DFT results

LDA run on SbAs (antimony arsenide) (R3m, No. 160) finished: density of states within about 0.2 eV of the Fermi energy = 0.071 states/eV per atom
SCAN run on fcc Ca (Fm-3m), at 4 GPa finished: cell volume per atom = 36.3 Å³/atom; vs experiment: Ca (Fm-3m) at ambient pressure: volume = 43.93 Å³/atom (298 K, diffraction)
HSE06 run on TlBiSSe (C2/m, No. 12) finished: computed E_gap = 0.80 eV; vs experiment: TlBiSSe (trigonal layered, hexagonal setting, S/Se disordered, R-3m): band gap = 0.03 eV (2 K, infrared magneto-transmission)
MACE-MPA-0 (machine-learned potential) run on In5GaAs6 (Cm) finished: E_form = -0.25 eV atom⁻¹
LDA run on PdPtNi2O4 (C2/m, No. 12) finished: cell volume per atom = 10.2 Å³/atom
CHGNet 0.3.0 (machine-learned potential) run on wurtzite AlSb (P63mc) finished: VRH shear modulus G = 7.98 GPa, polycrystalline Young's modulus (Hill) = 22.69 GPa, elastic tensor component C11 = 65.73 GPa, elastic tensor component C12 = 37.54 GPa, elastic tensor component C13 = 38.22 GPa, elastic tensor component C33 = 74.99 GPa; vs experiment: AlSb (F-43m): Young's modulus = 83 GPa (polycrystal, 298 K); AlSb (zincblende, F-43m): shear modulus = 31.1 GPa (isotropic polycrystal average)
HSE06@PBE run on GaBAsP (R3m, No. 160), [1-100] axis strained by +1.5%, remaining dimensions unchanged finished: computed E_gap = 1.35 eV
PBE run on Sr3AsBi (Pm-3m, No. 221), pressure: 4.5 GPa finished: computed E_gap = 0.00 eV
r2SCAN run on fcc nickel finished: cell volume per atom = 10.6 Å³/atom; vs experiment: volume = 10.94 Å³/atom (293 K, diffraction)
LDA run on TiS2 (titanium disulfide) (P-3m1, No. 164) (remark: doubtful: it includes the strain energy of another functional's geometry) finished: E_form = -1.48 eV atom⁻¹; vs experiment: formation enthalpy = -407.1 kJ/mol, or -1.4064 eV/atom (A (low-temperature solid), 298 K)
PBEsol run on Hf2ZrSe6, freestanding sheet, under an in-plane biaxial strain of -1.5% finished: E(ε) − E(0) = 5.134 meV per atom, mean in-plane 2D stress (positive = tensile) = -1.371 N/m
PBEsol run on Cd2SSe (P3m1, No. 156) finished: hole effective mass (harmonic mean over directions) = 0.216 m0
PBEsol run on GaAl2B2As5 (Imm2, No. 44) finished: incompressibility = 90 GPa
PBEsol run on RuNbO4 (Cmmm, No. 65), uniaxially strained by +2.4% along [010] finished: cell parameter a = 6.519 Å, lattice parameter b = 6.755 Å, c-axis length = 3.059 Å, crystal density = 6.361 g/cm3, average distance from each atom to its closest neighbor = 2.000 Å, shortest Ru nearest-neighbour distance = 1.985 Å
optB88-vdW run on dhcp palladium finished: density of states within about 0.2 eV of the Fermi energy = 2.136 states/eV per atom
PBEsol run on Ga3Sb2As (Imm2) finished: VRH shear modulus G = 33.55 GPa, polycrystalline Young's modulus (Hill) = 83.87 GPa, VRH Poisson's ratio = 0.250, empirical-model Hv = 5.067 GPa, longitudinal wave velocity of the polycrystalline aggregate = 4.276 km/s, isotropic aggregate VS = 2.470 km/s